Compound; Space group; Case; Theory; Remark; Result; lab value
CuCrTeO6; #102; -; r2SCAN+U; -; calculated band-gap energy 0.00 eV; -
stannite-type Cu2ZnGeS4; -; -; r2SCAN+rVV10; -; maximum directional lattice thermal conductivity at 300 K from the Boltzmann transport equation with r2SCAN 10.74 W/mK; -
La2Sn2O7; #2; (10-1) facet; DFT-r2SCAN; -; surface energy σ 0.92 J/m2; -
Ba3Co2O9; #167; -; Boltzmann equation in r2SCAN; without scattering by spins; "highest-to-lowest directional ratio of lattice thermal conductivity κl at 300 K obtained by solving the BTE with r2SCAN force constants 1.39; minimum over directions of the lattice thermal conductivity κl at 300 K from r2SCAN Boltzmann transport 2.12 W/mK; lattice thermal conductivity (κxx + κyy + κzz)/3 at 300 K in r2SCAN 2.67 W/mK"; -
Ag3ZnIn; #2; -; DFT-r2SCAN; -; "volumetric mass density 9.44 g cm⁻³; energy above the lowest-energy combination of other phases 33 meV/atom; cohesive energy 2.51 eV per atom; DOS(EF) 0.23 per eV per atom"; -
LaY5Cu4; #123; (105) facet; DFT-r2SCAN; -; surface energy σ 1.13 J/m2; -
InSn2S4; #65; -; r2SCAN+rVV10, from the Fermi surface; -; ⟨ωp⟩ 3.85 eV; -
HfCoSi; Pnma; -; r2SCAN+DMFT at 600 K with a fixed double counting, paramagnetic, with an assumed rate for phonons; with mostly assumed scattering; "dc resistivity ρ at T = 600 K (DMFT) 107 micro-ohm cm; DFT+DMFT thermopower S(600 K) 8.5 uV/K"; -
famatinite-type In0.25Ga0.75N; -; -; DFT-HSE06; -; calculated band-gap energy 2.17 eV; In0.25Ga0.75N (alloy, P63mc): band gap 2.55 eV (film, 105 nm, 295 K, optical transmission)
BiTa3O9; #62; -; r2SCAN+rVV10; -; "volumetric mass density 9.52 g cm⁻³; energy above the lowest-energy combination of other phases 8 meV/atom; cohesive energy 6.92 eV per atom"; -
rocksalt ZrB; #225; -; DFT-r2SCAN; -; E_f -0.44 eV per atom; -
Sr2CuGaO3S; #129; temperature: 300; DFT-HSE06; -; component of the lattice thermal conductivity tensor along c at 300 K (DFT-HSE06, BTE) 1.69 W/mK; -